monoclinic Mg<sub>2</sub>CdO<sub>3</sub> [P2<sub>1</sub>/m]; PBEsol; formation energy: -2.1 eV per atom
monoclinic silicon(IV) oxide (SiO<sub>2</sub>) [Cc]; PBEsol (remark: doubtful: it includes the strain energy of another functional's geometry); formation energy: -2.7 eV per atom [experiment: formation enthalpy -907.4 kJ/mol (298.15 K, assessed thermochemical data)]
tetragonal CuZr<sub>2</sub> [I4/mmm]; SevenNet-0 (machine-learned potential); formation energy: -0.1 eV per atom [experiment: formation enthalpy -32.85 kJ/mol (high-temperature calorimetry)]
Ti2CrN3 [Immm]; PET-OMat-S (machine-learned potential); formation energy: -1.3 eV per atom
SbI3Cl3F5 [P1]; SevenNet-0+D3(BJ) (machine-learned potential); formation energy: -1.2 eV per atom
Ti3Co3Si2Ge [P-6]; AM05; formation energy: -0.8 eV per atom
monoclinic HfTiGe<sub>2</sub>Si<sub>2</sub> [C2]; PBE (remark: doubtful: it includes the strain energy of another functional's geometry); formation energy: -0.4 eV per atom
orthorhombic disilver sulfate; r2SCAN; formation energy: -1.0 eV per atom [experiment: formation enthalpy -716 kJ/mol (298.15 K, evaluated thermochemical table)]
trigonal FePtNi<sub>4</sub> [P3m1]; rSCAN (remark: doubtful: it includes the strain energy of another functional's geometry); formation energy: 0.0 eV per atom
monoclinic PdPt<sub>3</sub>Ge<sub>4</sub> [Pm]; PBE; formation energy: -0.5 eV per atom
hexagonal HfZr<sub>3</sub>Nb<sub>4</sub>N<sub>8</sub> [P-6m2]; PBEsol; formation energy: -1.6 eV per atom
monoclinic ZrTiSe<sub>2</sub>Te<sub>2</sub> [Pm]; LDA (remark: doubtful: it includes the strain energy of another functional's geometry); formation energy: -1.1 eV per atom
AuCu3-type LaPd<sub>3</sub>; r2SCAN; formation energy: -0.8 eV per atom
rhombohedral bismuth sesquioxide (Bi<sub>2</sub>O<sub>3</sub>) [R-3c]; MACE-MPA-0 (machine-learned potential); formation energy: -1.4 eV per atom [experiment: Bi2O3 (P21/c): formation enthalpy -137.1 kcal/mol, or -1.189 eV/atom (291 K)]
IrPtGeSi [Pmn21]; PW91 (remark: doubtful: it includes the strain energy of another functional's geometry); formation energy: -0.5 eV per atom
RuCo5 [P2/m]; PET-OMat-S (machine-learned potential); formation energy: 0.1 eV per atom